Computed values

Q: What does GGA-PBEsol give for Cs5O6Rb in Imm2, No. 44?
A: The theoretical band gap is 1.72 eV.

Task: estimate the r²SCAN result for In2GaSn3 in I-4m2 (remark: doubtful: the cell and its end members may not have kept one structure).
Answer: mixing energy relative to GaSn and InSn in the I-4m2 structure 12.13 meV atom⁻¹

Q: What does SevenNet-l3i5 (machine-learned potential) give for the (0001) D019 SnTi3 surface (t_film = 4.7 Å)?
A: The surface energy γ is 1.02 J/m^2.

Q: What does PET-OMat-S+D3(BJ) (machine-learned potential) give for a nanosheet of beta-HfIN (N = 3 layers)?
A: The cleavage energy is 0.39 J/m^2.

In experiments on GaSe (phase not stated), the electron affinity is 3.35 eV.
Q: What does PBE+D3(BJ) give for a sheet of γ-GaSe in R3m (4 layers) (remark: doubtful)?
A: The E_vac − E_CBM is 4.13 eV.

As measured, MgO (Fm-3m) has a volume of 9.35 Å³/atom (300 K, diffraction).
Task: estimate the PBE+D3(BJ) result for rock salt MgO.
Answer: atomic volume 9.5 Å³ per atom

As measured, MgN2Si (Pna21) has a smallest direct gap of 6.35 eV (film, optical transmittance).
Q: What does HSE06@PBE give for the (010) beta-NaFeO2-type MgN2Si surface (t_film = 6.5 Å)?
A: The theoretical direct gap E_g,dir is 4.263 eV.

Q: What does GGA-PBE give for the (100) CaMnSi surface in P4/nmm, No. 129 (t_film = 5.9 Å)?
A: The net magnetic moment μ is 0.71 μB/atom.